PBE run on GaAlP2 [R3m], +1.5% uniaxial strain along [1-100] finished: atomic volume = 21.0 A^3/atom
r2SCAN run on Sn3TeSe3S2 [#146] finished: atomic volume = 28.1 A^3/atom
r2SCAN run on Ti2AgAl5 intermetallic [#3] finished: atomic volume = 16.3 A^3/atom
r2SCAN run on LaRhAs [I41md], -1.5% uniaxial strain along [110] finished: atomic volume = 21.9 A^3/atom; vs expt.: unstrained LaRhAs (I41md): volume 21.84 Å³/atom (diffraction)
LDA run on HgPbSTe [#160] finished: atomic volume = 28.5 A^3/atom
rev-vdW-DF2 run on AlB3N4 [#6], -1% [100] uniaxial strain finished: atomic volume = 7.6 A^3/atom
PBE+D3(BJ) run on Ti2CO2 [#119] finished: atomic volume = 12.6 A^3/atom
PBEsol run on aluminum antimonide (AlSb) [#216], (111) biaxial strain, ε = +3% finished: atomic volume = 30.6 A^3/atom; vs expt.: unstrained AlSb (F-43m): volume 28.86 Å³/atom (diffraction)
SevenNet-l3i5 (machine-learned potential) run on Ga3InO6 [Cm], at 5 GPa finished: atomic volume = 11.5 A^3/atom
r2SCAN run on ordered InTe0.5S0.5 [#69], (001) biaxial strain, ε = -1.6% finished: atomic volume = 29.6 A^3/atom
PBE+D3(BJ) run on Pt2S3Se [P3m1] finished: atomic volume = 19.1 A^3/atom
r2SCAN run on ordered SnCdSe1.5Te0.5 [#123] finished: atomic volume = 26.4 A^3/atom
r2SCAN run on beta-MoB [Cmcm] finished: atomic volume = 10.3 A^3/atom; vs expt.: MoB (I41/amd): volume 10.23 Å³/atom (diffraction)
PET-OMat-S (machine-learned potential) run on NiCuBC [#38] finished: atomic volume = 8.6 A^3/atom
PBEsol run on SnAl2GeO6 [R3], -1.2% biaxial strain in the (0001) plane finished: atomic volume = 10.1 A^3/atom
PBEsol run on Ru5Ni intermetallic [#187] finished: atomic volume = 12.9 A^3/atom